First-principles data

Compound	Symmetry	Method	Remark	Calculated VBM–CBM gap [eV]	observed
Ba2Sr4Er3Nb3O18	C2/m	HSE06	4f levels left out	4.7	-
rhombohedral ordered ZnSe0.25S0.75	R3m, #160	HSE06	-	2.6	-
hexagonal Pd6Te5Se	P-62m, #189	r²SCAN	-	0.0	-
cubic perovskite BaZrO3	-	G0W0 with spin-orbit coupling	-	5.1	band gap 5.0 eV (perovskite, powder, optical spectroscopy)
orthorhombic RbTlAl2O4	Pbca, #61	HSE06	-	4.1	-
rhombohedral Na9Be3B10O21(BO3)	R3, #146	r²SCAN	-	3.7	-
CuBe2BSe4	I-42m	HSE06	-	3.0	-
tetragonal YCuPO	P4/nmm, #129	r²SCAN	-	0.0	-